When tetragonal La₂Ir₃PdSb₄ (lanthanum iridium palladium antimonide) [P4̄m2] is calculated with r2SCAN, the mean Bader effective charge QB of La is 1.62 e, the mean Bader effective charge QB of Ir is -1.23 e, the mean Bader effective charge QB of Pd is -0.56 e and the mean Bader effective charge QB of Sb is 0.25 e.
We ran r2SCAN on orthorhombic BaEuGa₄O₈ (barium europium gallium oxide) [Imm2] and found that its mean Bader effective charge QB of Ba is 1.65 e, its mean Bader effective charge QB of Eu is 1.71 e, its mean Bader effective charge QB of Ga is 1.89 e and its mean Bader effective charge QB of O is -1.36 e.
When V5Ge [Cmmm] is calculated with r2SCAN, the C44 is 79.2 GPa, the C55 is 47.2 GPa and the C66 is 83.8 GPa.
We ran r2SCAN on La2MgCSb [P4/mmm] and found that its lanthanum 5d density of states at the Fermi energy per eV per lanthanum atom is 0.57, its lanthanum 4f density of states at the Fermi energy per eV per lanthanum atom is 0.10, its carbon 2p density of states at the Fermi energy per eV per carbon atom is 0.18, its antimony 5s density of states at the Fermi energy per eV per antimony atom is 0.011 and its antimony 5p density of states at the Fermi energy per eV per antimony atom is 0.071.
When tetragonal intermetallic VMn₃Pd₁₂ [P4/mmm] is calculated with r2SCAN, the vanadium 3d density of states at the Fermi energy per eV per vanadium atom is 1.86, the manganese 3d density of states at the Fermi energy per eV per manganese atom is 0.17 and the palladium 4d density of states at the Fermi energy per eV per palladium atom is 0.70.
We ran r2SCAN on orthorhombic CaSc₂Se₃ (calcium scandium selenide) [Immm] and found that its luminous transmittance of a 10 nm thick film is 86 %, its hyperbolic spectral bandwidth Δ(ħω) is 0.00 eV and its interband ε2 averaged over 800–2500 nm is 7.1.
When hexagonal VRhAs (vanadium rhodium arsenide) [P6̄2m] is calculated with r2SCAN with spin–orbit coupling, the magnetocrystalline anisotropy K is 0.24 MJ/m³ and the E_MAE is 0.066 meV per magnetic atom.
When tetragonal La₂YbS₄ (lanthanum ytterbium sulfide) [I4̄2d] is calculated with r2SCAN, the cell volume per atom is 23 Å³/atom.
We ran r2SCAN+rVV10 on aubertite (CuAl(SO₄)₂Cl·14H₂O) and found that its cell volume per atom is 9 Å³/atom. Measurements on it find a volume of 9.32 Å³/atom (diffraction).
When Ga2Se2S [Cc] is calculated with r2SCAN, the C44 is 26.4 GPa, the C55 is 22.2 GPa, the C66 is 22.7 GPa, the C15 is -3.1 GPa, the C25 is -0.5 GPa and the C35 is -5.2 GPa.
When tetragonal ZrCo₂Ge₂ (zirconium cobalt germanide) [I4/mmm] is calculated with r2SCAN, the C11 is 236 GPa, the C12 is 97.2 GPa, the C13 is 124 GPa, the C33 is 262 GPa, the C44 is 84.1 GPa and the C66 is 91.0 GPa.
We ran r2SCAN+U on orthorhombic AgBiCuO₄ (silver bismuth copper oxide) [Imma] and found that its formation energy from the elements is -0.8 eV per atom.
We ran r2SCAN+U on Ca₃O₁₂Si₃Ti₂ garnet and found that its formation energy from the elements is -3.4 eV per atom.
When monoclinic Li₃HoEr₂Se₆ (lithium holmium erbium selenide) [C2/m] is calculated with r2SCAN, the out-of-plane hole effective mass (⊥ ab) is 0.37 m_0, the hole mass along the a-axis is 1.8 m_0 and the b-axis hole effective mass is 1.8 m_0.
When monoclinic Bi₃Se₂Te₂ [C2/m] is calculated with r2SCAN+rVV10, the 6s-projected electron count per Bi site in the occupied bands is 2.0, the EF-referenced center of mass of the occupied Bi 6s partial DOS is -11.52 eV, the 6p-projected electron count per Bi site in the occupied bands is 2.5, the 5s-projected electron count per Te site in the occupied bands is 1.9, the EF-referenced center of mass of the occupied Te 5s partial DOS is -11.60 eV and the 5p-projected electron count per Te site in the occupied bands is 4.4.
We ran r2SCAN on monoclinic intermetallic Y₃Cu₄Zn₂ [C2/m] and found that its absorption cross section per particle volume (C_abs/V) for a small sphere immersed in water, 400 to 700 nm is 36 μm²/μm³ and its absorption cross section per particle volume (C_abs/V) for a small sphere immersed in water, 700 to 1350 nm is 3.2 μm²/μm³.